Computed values

Q: What does DFT-r2SCAN give for TaCo2Cu [P4/mmm]?
A: The bulk resistivity × MFP, basal plane is 31.48 10⁻¹⁶ Ω m² and the product of resistivity and electron mean free path along the c direction is 38.30 10⁻¹⁶ Ω m².

Q: What does DFT-r2SCAN give for Li2LaScTe4 [P2/m] (remark: doubtful)?
A: The electron effective mass m* is 0.52 m_0.

Q: What does WC give for Be2Cd3SSe4 [Imm2]?
A: The hole effective mass (harmonic mean over directions) is 0.716 m_0.

Q: What does DFT-HSE06 give for hexagonal Sc2AsTe [P63/mmc, hexagonal]?
A: The DOS near EF (about ±0.2 eV) is 0.434 states/eV per atom.

Q: What does DFT (LDA) give for tetragonal AcAgOSe [P4/nmm, tetragonal] (ε_biax = +1.5% in the (110) plane, all other strains zero)?
A: The E_strain is 4.487 meV per atom and the average in-plane stress (σxx + σyy)/2 (tensile > 0) is 2.473 GPa.

Q: What does DFT-HSE06 give for orthorhombic Ca2Ag5AuGa4 [Immm, orthorhombic]?
A: The DOS near EF (about ±0.4 eV) is 0.302 states/eV per atom, the highest zone-center phonon frequency of the computed cell is 223.4 cm⁻¹ and the E_mix (ref. CaAg3Ga2 and CaAu3Ga2, both Cmmm) is -2.600 meV per atom.

Task: estimate the DFT (LDA) result for rhombohedral Rb3LuCl6 [R-3, rhombohedral].
Answer: electron effective mass m* 0.44 m_0

Q: What does rev-vdW-DF2 give for VPt5 [Cmmm]?
A: The magnetic moment is 0.11 μB/atom.

Q: What does DFT-PBEsol give for InGa5AlP7 [R3m]?
A: The lowest zone-center optical phonon frequency (negative if imaginary) is 38.95 cm⁻¹.

Q: What does DFT-PBEsol give for tetragonal Ta3TiV2C6 [P4mm, tetragonal]?
A: The DOS near EF (about ±0.4 eV) is 0.435 states/eV per atom, the arithmetic mean of the Voigt and Reuss shear moduli is 226.2 GPa, the Young's modulus (Voigt–Reuss–Hill average) is 549.1 GPa, the C11 is 613.8 GPa, the C12 is 228.0 GPa and the C13 is 116.4 GPa.

Task: estimate the DFT-HSE06 result for tetragonal LuSc4 [I4/mmm, tetragonal].
Answer: formation enthalpy 0.08 eV per atom

Q: What does DFT-PBEsol give for rhombohedral LaTlS2 [R-3m, rhombohedral]?
A: The lowest zone-center optical phonon frequency (negative if imaginary) is 45.74 cm⁻¹, the average electronic part of the relative permittivity is 7.270, the average lattice thermal conductivity at 300 K is 1.471 W/(m K), the κ_lat ⊥ c at 300 K is 1.736 W/(m K), the c-axis lattice thermal conductivity at 300 K is 0.943 W/(m K) and the direction-averaged lattice contribution to the thermal conductivity at 300 K with every element isotopically pure is 1.476 W/(m K).

Q: What does MS-B86bl give for trigonal Cs6OPo2 [P-3m1, trigonal]?
A: The formation enthalpy is -0.90 eV per atom.

Experimentally, unstrained TiAgF6 (P-1) has a volume of 14.10 Å³/atom (diffraction).
Q: What does MACE-MPA-0 (machine-learned potential) give for triclinic TiAgF6 [P-1, triclinic] ((001) plane strained biaxially by +0.5%)?
A: The volume per atom is 16.4 Å³/atom.

Q: What does DFT-PBEsol give for tetragonal YRh2GeAs [I4mm, tetragonal]?
A: The volume per atom is 17.0 Å³/atom.

Q: What does DFT-r2SCAN give for trigonal Sn3GeS2Se6 [P3m1, trigonal] (remark: doubtful: it includes the strain energy of another functional's geometry)?
A: The formation enthalpy is -0.35 eV per atom.